An As substitutional on Si (As_Si) in La1 Pd1 Si1 (space group P63/mmc) (site fraction 1/8) was studied in HSE06, where its substitution energy equals -1.40 eV.
Within r2SCAN, a Ge substitutional on Si (Ge_Si) in chalcopyrite MgSiAs2 (space group I-42d) (site fraction 1/16) is found to have a theoretical width of the largest electronic gap close to EF of 1.532 eV and a theoretical gap between the highest occupied and lowest unoccupied levels of 1.532 eV. Experimentally, undoped MgSiAs2 (I-42d) has a band gap of 1.83 eV.